BaAuP (P63/mmc): calculated and measured properties

Lattice constant c. Calculations give 9.039 Å with DFT (PBEsol) and 9.115 Å with DFT (r2SCAN). In the lab it is 8.998 Å (diffraction).

Lattice constant a. Calculations give 4.427 Å with DFT (r2SCAN) and 4.356 Å with DFT (PBEsol). In the lab it is 4.407 Å (diffraction).